r²SCAN run on monoclinic PbSnSSe [P2_1/m] finished: lattice constant a = 7.388 Å, lattice constant b = 4.248 Å, lattice constant c = 7.475 Å, density = 6.596 g/cm³, mean distance to the nearest neighbour = 2.795 Å, β of the conventional cell = 110.3 °
HSE run on orthorhombic Al5As3Se3 [Pmm2] finished: lattice constant a = 3.953 Å, lattice constant b = 11.85 Å, lattice constant c = 5.675 Å, density = 3.726 g/cm³, mean distance to the nearest neighbour = 2.403 Å, mean distance from As to its 4 nearest neighbours = 2.454 Å
r²SCAN run on Ru4Al3In9 [P1], +1.2% biaxial strain in the (001) plane finished: lattice constant a = 7.016 Å, lattice constant b = 7.051 Å, lattice constant c = 6.909 Å, density = 7.388 g/cm³, mean distance to the nearest neighbour = 2.619 Å, shortest distance from In to its first shell of neighbours = 2.616 Å
r²SCAN run on LaMgNi2Ga2 [P-3m1], at 9 GPa finished: lattice constant a = 4.099 Å, lattice constant c = 6.818 Å, density = 7.030 g/cm³, mean distance to the nearest neighbour = 2.547 Å, shortest distance from Ga to its first shell of neighbours = 2.407 Å, longest distance from Ga to its first shell of neighbours = 2.421 Å
HSE06+D3 run on monoclinic Br2ICl [C2/m] finished: lattice constant a = 17.10 Å, lattice constant b = 7.150 Å, lattice constant c = 5.070 Å, density = 3.616 g/cm³, mean distance to the nearest neighbour = 2.503 Å, β of the conventional cell = 107.3 °
r²SCAN run on Cd2Hg3Te5 [I-4m2] finished: lattice constant a = 4.651 Å, lattice constant c = 32.74 Å, density = 6.870 g/cm³, mean distance to the nearest neighbour = 2.841 Å
r²SCAN run on rhombohedral YTaN2 [R-3m] finished: lattice constant a = 3.234 Å, lattice constant c = 16.10 Å, density = 10.17 g/cm³, mean distance to the nearest neighbour = 2.257 Å
HSE06+D3 run on γ-GaSe finished: lattice constant a = 3.761 Å, lattice constant c = 24.58 Å, density = 4.920 g/cm³, mean distance to the nearest neighbour = 2.454 Å, shortest distance from Ga to its first shell of neighbours = 2.449 Å, longest distance from Ga to its first shell of neighbours = 2.459 Å [experimental value: a = 3.755, c = 23.92 Å (3-layer polytype); GaSe (hexagonal, P63/mmc): density = 5.03 g/cm³]
r²SCAN run on tetragonal BeCdO2 [I-42d], under 12 GPa finished: lattice constant a = 4.641 Å, lattice constant c = 7.137 Å, density = 6.630 g/cm³, mean distance to the nearest neighbour = 1.762 Å, shortest distance from O to its first shell of neighbours = 1.620 Å, longest distance from O to its first shell of neighbours = 1.620 Å
GGA-PBEsol run on tetragonal FePt [P4/nmm] finished: lattice constant a = 2.689 Å, lattice constant c = 7.422 Å, density = 15.53 g/cm³, mean distance to the nearest neighbour = 2.584 Å [experimental value: FePt (P4/mmm): density = 15.5 g/cm³ (equiatomic permanent-magnet alloy)]
HSE run on Bi2O2S [Pnnm], -0.5% uniaxial strain along [001] finished: lattice constant a = 3.920 Å, lattice constant b = 11.94 Å, lattice constant c = 3.816 Å, density = 8.966 g/cm³, mean distance to the nearest neighbour = 2.352 Å, shortest distance from S to its first shell of neighbours = 2.982 Å [experimental value: Bi2O2S (Pnnm): a = 3.874 Å (X-ray diffraction, on the paper's own axes)]
GGA-PBEsol run on alpha-cristobalite SiO2 [P4_12_12] finished: lattice constant a = 5.047 Å, lattice constant c = 7.038 Å, density = 2.226 g/cm³, mean distance to the nearest neighbour = 1.620 Å, mean distance from Si to its 4 nearest neighbours = 1.620 Å [experimental value: a = 4.97, c = 6.92 Å (α cristobalite), density = 2.26 g/cm³ (cristobalite, X-ray density, phase in fly ash sintered at 1200 C, X-ray diffraction)]
HSE06+D3 run on hexagonal YFI2 [P6_3/mmc], biaxially strained by -1.5% in the (11-20) plane finished: lattice constant a = 4.036 Å, lattice constant c = 15.71 Å, density = 5.359 g/cm³, mean distance to the nearest neighbour = 2.734 Å, shortest distance from F to its first shell of neighbours = 2.312 Å, longest distance from F to its first shell of neighbours = 2.359 Å
r²SCAN run on rhombohedral Pb3SnS4 [R-3m], biaxially strained by +2.4% in the (0001) plane finished: lattice constant a = 4.297 Å, lattice constant c = 40.10 Å, density = 6.748 g/cm³, mean distance to the nearest neighbour = 2.983 Å, shortest distance from S to its first shell of neighbours = 2.949 Å, longest distance from S to its first shell of neighbours = 3.008 Å
r²SCAN run on tetragonal GaAlP2 [P-4m2], under 3 GPa finished: lattice constant a = 3.824 Å, lattice constant c = 5.400 Å, density = 3.336 g/cm³, mean distance to the nearest neighbour = 2.340 Å, shortest distance from Ga to its first shell of neighbours = 2.342 Å, longest distance from Ga to its first shell of neighbours = 2.342 Å
r²SCAN run on hexagonal NbIrZn [P-6m2] finished: lattice constant a = 4.332 Å, lattice constant c = 2.805 Å, density = 12.77 g/cm³, mean distance to the nearest neighbour = 2.602 Å
r²SCAN run on orthorhombic HfZrCoNi [Amm2], biaxially strained by +2% in the (001) plane finished: lattice constant a = 4.140 Å, lattice constant b = 3.280 Å, lattice constant c = 9.532 Å, density = 9.939 g/cm³, mean distance to the nearest neighbour = 2.623 Å, shortest distance from Zr to its first shell of neighbours = 2.648 Å
r²SCAN+D3(BJ) run on rhombohedral GeBiSe3 [R-3] finished: lattice constant a = 6.868 Å, lattice constant c = 20.43 Å, density = 6.191 g/cm³, mean distance to the nearest neighbour = 2.490 Å, mean distance from Bi to its 6 nearest neighbours = 2.975 Å
r²SCAN run on tetragonal NiSe [P4_2/mmc] finished: lattice constant a = 3.490 Å, lattice constant c = 6.078 Å, density = 6.175 g/cm³, mean distance to the nearest neighbour = 2.314 Å, mean distance from Se to its 4 nearest neighbours = 2.314 Å [experimental value: NiSe (phase not stated): density = 7.2 g/cm³ (300 K)]
r²SCAN run on rhombohedral Zr2Ir3In2 [R-3m] finished: lattice constant a = 4.609 Å, lattice constant c = 21.80 Å, density = 12.28 g/cm³, mean distance to the nearest neighbour = 2.755 Å
r²SCAN run on trigonal BaSrCd2O2S2 [P3m1] finished: lattice constant a = 4.124 Å, lattice constant c = 12.36 Å, density = 4.981 g/cm³, mean distance to the nearest neighbour = 2.331 Å
HSE run on monoclinic KLiMgO2 [C2/m] finished: lattice constant a = 10.82 Å, lattice constant b = 3.352 Å, lattice constant c = 8.276 Å, density = 2.613 g/cm³, mean distance to the nearest neighbour = 2.129 Å, β of the conventional cell = 119.9 °
r²SCAN run on orthorhombic YLu3Zr2P6 [Amm2], biaxially strained by +0.75% in the (010) plane finished: lattice constant a = 5.497 Å, lattice constant b = 5.446 Å, lattice constant c = 16.47 Å, density = 6.616 g/cm³, mean distance to the nearest neighbour = 2.704 Å, shortest distance from Lu to its first shell of neighbours = 2.717 Å
HSE run on monoclinic Pb2Cd2S3Te [Cm], -0.8% uniaxial strain parallel to [010] finished: lattice constant a = 13.65 Å, lattice constant b = 4.005 Å, lattice constant c = 7.721 Å, density = 6.825 g/cm³, mean distance to the nearest neighbour = 2.716 Å, shortest distance from Te to its first shell of neighbours = 2.883 Å